Computed values

Bi3SbTe6 [R3m], -2% biaxial strain in the (0001) plane; MACE-MPA-0+D3(BJ) (machine-learned potential); volume: 32.7 Å³ per atom
ordered NiSn0.75Si0.25 [Pm]; r²SCAN; density of states within about 0.2 eV of the Fermi level: 0.303 states/eV per atom
Al2GeSiO7 [Cm], +1% biaxial strain in the (001) plane, other dimensions held; GGA-PBE; energy relative to the unstrained cell: 2.211 meV/atom; mean in-plane stress, positive in tension: 3.224 GPa
TlGaTi2S6 [Pmm2], -1.5% uniaxial strain along [100]; GGA-PBEsol; volume: 23.1 Å³ per atom
CsMnSb [P4/nmm]; PET-OMat-S (machine-learned potential); volume: 35.7 Å³ per atom
Cd3Zn3S5Se [P3m1]; PBEsol+D3; mean electron effective mass: 0.13 electron masses
corundum-type Rh2O3, +3% biaxial strain in the (0001) plane, other dimensions held; GGA-PBE; hole mass (harmonic mean over directions): 2.048 m_e; energy relative to the unstrained cell: 29.22 meV/atom; mean in-plane stress, positive in tension: 13.39 GPa
MnFePtNi [Cmmm]; r²SCAN; net magnetic moment: 1.82 μB per atom
ordered CrSe0.5Te0.5 [Pmn2_1]; GGA-PBEsol; net magnetic moment: 0.00 μB per atom
HfZr5N6 [C2/m]; PW91; density of states within about 0.4 eV of the Fermi level: 0.302 states/eV per atom
cubic double perovskite Sr2GaSbO6; HSE; calculated band gap: 2.81 eV [measured: Sr2GaSbO6 (B-site ordered tetragonal double perovskite, I4/m): band gap = 3.83 eV (powder, 300 K, diffuse reflectance)]
Fe3Co5 [Pmm2], +0.75% uniaxial strain along [001]; GGA-PBE; lattice constant a: 2.814 Å; lattice constant b: 4.012 Å; lattice constant c: 8.094 Å; density: 8.399 g/cm³; mean distance to the nearest neighbour: 2.432 Å; shortest distance from Fe to its first shell of neighbours: 2.411 Å
Sr2RuSnO6 [P4/mmm]; GGA-PBE (remark: not the ground state); lattice constant a: 4.017 Å; lattice constant c: 8.190 Å; density: 6.169 g/cm³; mean distance to the nearest neighbour: 2.171 Å; shortest distance from O to its first shell of neighbours: 2.009 Å; longest distance from O to its first shell of neighbours: 2.083 Å
Ge3SSeTe [P3m1]; HSE06@PBE; calculated smallest direct gap: 0.926 eV
ordered Sc0.4Ga0.4Al0.2N [C2/m]; GGA-PBEsol; mean electron effective mass: 0.47 electron masses
Al3B5N8 [Pm]; PBE+D3(BJ); lattice constant a: 4.719 Å; lattice constant b: 2.669 Å; lattice constant c: 12.34 Å; density: 2.640 g/cm³; mean distance to the nearest neighbour: 1.528 Å; β of the conventional cell: 90.67 °